First-principles data

| Formula | Space group | System | Method | Remark | Result | experiment |
|---|---|---|---|---|---|---|
| ordered Sn$_{0.125}$Ge$_{0.25}$Si$_{0.625}$ | Pmm2 | - | DFT-LDA | without LO-TO splitting | top optical phonon 466 cm⁻¹ | - |
| Ba2MgN6C6O6 | R-3 | - | MACE-MPA-0 (machine-learned potential) | - | energy of formation -1.33 eV per atom | - |
| Pt1 Ta1 Zn2 | P4mm | - | vdW-DF2 | - | volume 17.0 Å³ per atom | - |
| ordered Ge$_{0.5}$Sn$_{2.5}$C | Pmm2 | - | HSE | - | energy of formation 0.65 eV per atom | - |
| B2 Ge1 O6 Zn1 | R-3 | - | SevenNet-0 (machine-learned potential) | - | bulk modulus 151 GPa | - |
| Ba1 O3 Pd1 | P6$_3$mc | uniaxial strain ε = +2.4% along [11-20] | HSE | - | theoretical smallest direct gap 3.536 eV | - |
| AgAl2AsSe2 | I-4m2 | - | r²SCAN | without LO-TO splitting | top optical phonon 405 cm⁻¹ | - |
| CuAl2-type Fe$_2$B | - | pressurized to 8 GPa | HSE | - | theoretical band gap 0.00 eV | Fe2B (I4/mcm) at ambient pressure: band gap = 0 eV (a metal, no gap) |
| L10 NbIr | - | - | PBEsol+DMFT | - | largest lasting moment of a d shell in the paramagnet 0.093 μB; largest instantaneous moment of a d shell 1.714 μB; mass enhancement of the quasiparticles 1.074 | - |
| ordered Na$_{0.5}$Li$_{0.5}$AlTe$_2$ | I-4 | - | M06-HF | - | theoretical smallest direct gap 7.524 eV | - |
| Mg1 O6 V2 | C2/m | - | GGA-PBEsol | - | lattice constant a 9.892 Å; lattice constant b 3.463 Å; lattice constant c 6.994 Å; density 3.111 g/cm³; mean distance to the nearest neighbour 1.734 Å; β of the conventional cell 98.12 ° | a = 9.28, b = 3.501, c = 6.731 Å (powder, X-ray diffraction, on the paper's own axes) |
| chalcopyrite CdGeAs$_2$ | - | uniaxial strain ε = +3% along [110] | GGA-PBEsol | - | volume 25.2 Å³ per atom | - |